[HSE06 hybrid DFT] Ac₂MgS₆Ti (C2/m, #12): calculated bandgap = 1.8 eV
[r2SCAN meta-GGA] Au₄Y₃Zn₂ (Amm2, #38): ε2 at 3 eV excluding the intraband (Drude) term = 9.0, ε2 at 5 eV excluding the intraband (Drude) term = 7.0
[r2SCAN meta-GGA] AuInMgPd (F4̄3m, #216), 197Au Mössbauer spectrum: QS(Au) = 0.00 mm/s
[r2SCAN+U] KFe3(SO4)2(OH)6 (R-3m): EFG Vzz (H) = 3.82 ×10²¹ V/m², ηQ(H) = 0.06, magnitude of CQ(H) = 0.264 MHz, max. NQR freq. (H) = 0.202 MHz, EFG Vzz (S) = -1.72 ×10²¹ V/m², ηQ(S) = 0.01
[r2SCAN+rVV10] Ca4BiAsN (I4mm): unscreened plasma energy of the conduction electrons = 2.47 eV, lowest bare plasma energy over all polarisations = 2.02 eV, lowest bulk plasmon energy = 1.59 eV, optical transparency window width ΔE above the plasmon = 1.11 eV, fraction of incident sunlight absorbed by an opaque specimen = 68 %, light transmittance τv of a 10 nm layer = 92 %
[r2SCAN meta-GGA] MgNiP₂Ru (I4̄m2, #119): net spin moment = 0.0 μB per atom
[r2SCAN+rVV10 shifted to the HSE06 gap] Al₂BiGaSe₆ (C2/c, #15): calculated energy difference ΔE (absorption onset minus band gap) = 0.14 eV, lowest photon energy with direct absorption coefficient α_dir ≥ 10 μm⁻¹ = 3.19 eV, coefficient of direct absorption for 589 nm light = 0.00 per μm, photovoltaic efficiency limit of a 0.5 μm film from direct optical transitions = 8.3 %
[r2SCAN+rVV10] TaICl3 (Immm): DOS effective mass md* of the conduction band = 4.4 m_e, effective density of states in the conduction band at 300 K = 2.3e+20 per cm³, energy separation to the next conduction band = 0.41 eV, effective mass (holes) = 10 m_e, m*_DOS,h = 21 m_e, effective density of states for holes at T = 300 K = 2.4e+21 per cm³
[r2SCAN meta-GGA] InTaO4 (Pbcn): mean atomic volume = 12 A^3/atom; vs experiment: InTaO4 (P2/c): volume = 11.98 Å³/atom (diffraction)
[r2SCAN meta-GGA] B₄ErOs (Pbam, #55): volume-normalised absorption cross-section of a small spherical particle in water over 400–700 nm = 11 μm²/μm³, volume-normalised absorption cross-section of a small spherical particle in water over 700–1350 nm = 6.8 μm²/μm³
[r2SCAN shifted to the HSE06 gap] F₆KRb₂Tl (C2/m, #12): lowest photon energy with direct absorption coefficient α_dir ≥ 1 μm⁻¹ = 6.39 eV, calculated energy difference ΔE (absorption onset minus band gap) = 0.61 eV, lowest photon energy with direct absorption coefficient α_dir ≥ 10 μm⁻¹ = 6.73 eV, coefficient of direct absorption for 589 nm light = 0.00 per μm, photovoltaic efficiency limit of a 0.5 μm film from direct optical transitions = 0.0 %
[r2SCAN meta-GGA] bismuth tantalate (P1̄, #2): valence-band separation Ev1 − Ev2 = 0.23 eV